When unstrained BN (F-43m) is measured, the volume is 5.91 Å³/atom (diffraction). r-boron nitride in R3m, #160 (+1% [112̄0] uniaxial strain) was studied in rev-vdW-DF2, where its atomic volume equals 8.9 Å^3/atom.
Within GGA-PBEsol, MgZn2Te3 in Pmn21 is found to have a calculated direct gap Eg,dir of 1.481 eV.
nickel gallium silicide (Ni₂GaSi) in P4/mmm, #123 was studied in PET-OMat-S (machine-learned potential), where its lowest zone-center optical phonon frequency (negative if imaginary) equals 117.1 cm⁻¹.
ordered Cd₀.₂₅Zn₀.₇₅Se₀.₇₅Te₀.₂₅ in P3m1, #156 (-0.75% [112̄0] uniaxial strain) was studied in Stillinger-Weber (force field), where its energy relative to the unstrained structure equals 0.415 meV per atom and its applied uniaxial stress (σ > 0 for tension) equals -0.700 GPa.
ordered In₀.₄Al₀.₆P₀.₂As₀.₈ in I4̄m2, #119 (external pressure of 8 GPa) was studied in r²SCAN+D3(BJ), where its lowest zone-center optical phonon frequency (negative if imaginary) equals 42.77 cm⁻¹, its direction-averaged optical dielectric constant equals 8.751 and its directionally averaged long-wavelength refractive index equals 2.958.
barium cadmium sulfide (BaCdS₂) in R3̄m, #166 was studied in GGA-PBEsol, where its C44 equals -0.93 GPa.
potassium samarium selenide (KSmSe₂) in R3̄m, #166 (external pressure of 1 GPa) was studied in GGA-PBEsol, where its change in cell volume equals -2.768 %.
TaPd in P4/mmm was studied in GGA-PBEsol (remark: without LO-TO splitting), where its highest optical phonon frequency at Γ equals 182 cm⁻¹.
ScZnNiIn intermetallic in F4̄3m, #216 was studied in MACE-MPA-0 (machine-learned potential) (remark: without LO-TO splitting), where its highest optical phonon frequency at Γ equals 205 cm⁻¹.
Within optB88-vdW, Ga4Al2AsP5 in Cm (remark: doubtful: it includes the strain energy of another functional's geometry) is found to have a heat of formation of -0.50 eV/atom.
Within GGA-PBEsol, lithium aluminum carbide (LiAlC) in F4̄3m, #216 (remark: without LO-TO splitting) is found to have a highest optical phonon frequency at Γ of 594 cm⁻¹.
Within mTASK, tin chromium molybdenum sulfide (Sn₂CrMoS₈) in P3m1, #156 (remark: not the ground state) is found to have a net magnetic moment μ of 0.17 Bohr magnetons per atom.
HfNiRhIn intermetallic in F4̄3m, #216 (lattice parameters set to HfRuRhIn values) was studied in SevenNet-0 (machine-learned potential) (remark: without LO-TO splitting), where its highest optical phonon frequency at Γ equals 143 cm⁻¹.
In₂Al₅Sb₄As₃ in R3m, #160 (external pressure of 1 GPa) was studied in r²SCAN+D4, where its atomic volume equals 27.4 Å^3/atom.
Ti₂V₂Au intermetallic in I4/mmm, #139 was studied in DFT-LDA, where its heat of formation equals -0.23 eV/atom.
Within HSE, barium platinum antimonide (BaPtSb₂) in P2/m, #10 is found to have a calculated band gap Eg of 0.00 eV.
Within GGA-PBEsol, AlSiCN in P3m1, #156 ((112̄0)-plane biaxial strain: -1.5%) is found to have an energy relative to the unstrained structure of 7.028 meV per atom and a mean in-plane stress (negative in compression) of -7.163 GPa.
ordered MoSSe₀.₅Te₀.₅ in P1, #1 was studied in r²SCAN+D3(BJ), where its lattice parameter a equals 3.293 Å, its b lattice parameter equals 5.690 Å, its length of lattice vector c equals 6.729 Å, its ρ equals 6.347 g/cm3, its avg. NN distance rNN equals 2.478 Å and its mean interatomic distance between molybdenum and its 6 nearest neighbouring atoms equals 2.515 Å.
Within GGA-PBEsol, WNbRuNi intermetallic in P1̄, #2 is found to have a highest zone-center phonon frequency of the computed cell of 257.3 cm⁻¹.
barium zincate (BaZnO₂) in Cmcm, #63 (+2% (010) biaxial strain, out-of-plane dimension fixed) was studied in GGA-PBEsol, where its energy relative to the unstrained structure equals 8.116 meV per atom and its mean in-plane stress (negative in compression) equals 4.111 GPa.
In experiments on Ag2HgI4 (I-4), the density is 6.02 g/cm³. Within HSE, silver tetraiodomercurate (Ag₂HgI₄) in I4̄2m, #121 is found to have a lattice parameter a of 6.607 Å, a length of lattice vector c of 12.82 Å, a ρ of 5.481 g/cm3, an avg. NN distance rNN of 2.841 Å and a mean interatomic distance between silver and its 4 nearest neighbouring atoms of 2.862 Å.
scandium indium zinc selenide (ScInZnSe₃) in Cmcm, #63 ((010)-plane biaxial strain: -1%) was studied in r²SCANh, where its atomic volume equals 24.6 Å^3/atom.
ordered In₀.₂₅Ga₀.₇₅Te₀.₅Se₀.₅ in R3m, #160 (+1% (0001) biaxial strain, out-of-plane dimension fixed) was studied in DD-r²SCANH+SOC, where its calculated direct gap Eg,dir equals 0.917 eV.
Within GGA-PBEsol, Hf2WN3 in I4/mmm is found to have a ρ of 14.74 g/cm3, an avg. NN distance rNN of 2.176 Å, a lattice parameter a of 3.135 Å, a length of lattice vector c of 13.36 Å and a W-site bond length averaged over the 6 nearest neighbours of 2.231 Å.